Computed values

When tetragonal ordered Hf₀.₅Zr₀.₅O₂ (I4₁/a, tetragonal) is calculated with PBE0@PBE, the computed smallest direct gap is 6.982 eV.

When Ti2CN (R-3m) is calculated with rev-vdW-DF2, the DOS near EF (about ±0.2 eV) is 0.324 states/eV per atom and the average band velocity magnitude at EF is 6.103 10⁵ m/s.

When melonite (NiTe₂) is calculated with DFT-LDA (remark: doubtful: it includes the strain energy of another functional's geometry), the heat of formation is -0.2 eV atom⁻¹. As measured, it has a formation enthalpy of -21 kcal/mol (298 K).

We ran r²SCAN on Nb substituting for Zr in Hf2Zr2C3N (C2/m) (under +0.8% of biaxial strain in the (10-10) plane (on the ordered crystal's own axes), 25% Nb) and found that its DOS near EF (about ±0.4 eV) is 0.233 states/eV per atom.

When the (101) surface of CaCo2As2 (I4/mmm) (7.5 Å film) is calculated with GGA-PBE, the work function Φ is 4.4 eV.

When the (001) surface of MgC2 (I4/mmm) (11.2 Å film) is calculated with DFT-LDA, the computed smallest direct gap is 2.380 eV.

When trigonal Ca₂Mg₄AsBi₃ (P3m1, trigonal) is calculated with GGA-PBEsol, the bulk modulus B is 41 GPa.

We ran GGA-PBE on the (001) facet of orthorhombic Sb₃N₅ (Cmcm, orthorhombic) (t_film = 10.4 Å) and found that its E_vac − E_VBM is 5.6 eV.

When a neutral missing P atom (VP) (site 3 of 3) in rhombohedral ordered Ga₀.₇₅Al₀.₂₅P₀.₇₅As₀.₂₅ (R3m, rhombohedral) (calculated in a cell of 32 atoms) is calculated with GGA-PBEsol, the average outward displacement of the defect's nearest neighbors is -0.150 Å and the maximum atomic displacement in the host lattice is 0.466 Å.

We ran Stillinger-Weber (force field) on monoclinic CdHg₂Zn₃Se₆ (Cm, monoclinic) (remark: without LO-TO splitting) and found that its maximum zone-center phonon frequency (no LO-TO splitting) is 317 1/cm.

When neutral O at an interstitial site (Oᵢ) in hexagonal BP (P6̄m2, hexagonal) (calculated in a cell of 36 atoms) is calculated with HSE06@PBE, the computed largest Eg near the Fermi energy is 0.954 eV and the computed energy separation between the highest filled and lowest empty states is 0.954 eV. Experimentally, undoped BP (F-43m) has a band gap of 2.0 eV (300 K).

When orthorhombic ordered Sn₀.₅Ge₀.₅O₂ (Cmmm, orthorhombic) is calculated with HSE06@PBE, the computed E_gap is 2.8 eV.

When the (112̄0) facet of rhombohedral Pb₃Si₅ (R3m, rhombohedral) (t_film = 4.3 Å) is calculated with DFT-LDA (remark: doubtful: it includes the strain energy of another functional's geometry), the γ_surf is 0.7 J m-2.

We ran SevenNet-l3i5 (machine-learned potential) on orthorhombic ReCoP (Pnma, orthorhombic) (remark: without LO-TO splitting) and found that its maximum zone-center phonon frequency (no LO-TO splitting) is 431 1/cm.

We ran WC on As substituting for Ge in SnGe (I-4m2) (under +1.5% of biaxial strain in the (001) plane, 25% As) and found that its DOS near EF (about ±0.4 eV) is 0.324 states/eV per atom.

We ran GGA-PBEsol on orthorhombic ordered CdS₀.₅Se₀.₅ (Pmn2₁, orthorhombic) and found that its average volume per atom is 26 A^3/atom.